Computed values

formula	space group	case	method	remark	calculated E_gap [eV]	lab value
C22H19NOSe	P1	at 3 GPa	HISS	-	3.27	-
sudovikovite (PtSe2)	-	+3.38% shear strain between [1-100] and [11-20]	HSE06+D3(BJ)	-	0.00	PtSe2 (1T, P-3m1): band gap = 0.62 eV (film, bilayer, scanning tunneling spectroscopy)
Pt2Pd8MgInGe2	I4/mmm	+1.2% biaxial strain in the (001) plane	MS-B86bl	-	0.00	-
CdIn4P4S	R3m	+1% biaxial strain in the (0001) plane	HSE06	-	1.30	-
C6H12Se2	P-1	-	r2SCAN+D3(BJ)-ATM	-	1.95	-
potassium aluminum fluoride K3AlF6	R-3	-	DSH	-	13.08	-
Pb4Sb6S13	P1	at 0.5 GPa	HISS+SOC	-	1.68	-
Ga7AlSe5S3	P3m1	at 2 GPa	rev-vdW-DF2	-	0.92	-
ordered Cd0.375Hg0.625O	P1	-	GW (G0W0@r2SCAN)	-	1.47	-
Cr4Zn2CAs	P-3m1	-	HISS	-	0.00	-
calcium cobalt carbide Ca3CoC4	C2/m	-	HSE06	-	0.00	-
neptunium bromide NpBr3	P6_3/m	-	HSE03	-	2.97	-
intermetallic Zr2IrRh3	R-3m	-	HSE06	-	0.00	-
C8H8O2Te2	P-1	+1% biaxial strain in the (001) plane	HSE06+D3	-	1.22	-
silver titanium fluoride Ag3TiF7	R3m	-	HSE06	-	3.35	-
ordered Mg0.5Hg0.5S	Cm	-1% biaxial strain in the (001) plane	r2SCANh	-	2.06	-
ordered Cd0.4Hg0.6Te	R3m	-	BEEF-vdW	-	0.00	-
mercury zinc telluride HgZn6Te7	R3m	-	HSE06	-	1.38	-
ytterbium iron germanide YbFe2Ge2	I4/mmm	spins alternating (110) planes	HSE06	-	0.00	YbFe2Ge2 (I4/mmm): band gap = 0 eV (a metal, no gap)
Ca5MgTe5S	Cm	-	HSE06	-	2.39	-
Au5Bi	P2/m	-	HSE12	doubtful: it relaxed to a cell whose proportions differ from the given one's by over 8%	0.00	-
intermetallic NbWOs6	P-3m1	-	r²SCAN	-	0.00	-
calcium nickel nitride Ca2NiN2	C2/m	+1% uniaxial strain along [010]	HISS	doubtful	0.89	-
Hg5Zn2Se3Te4	R3m	-	HSE06	-	0.00	-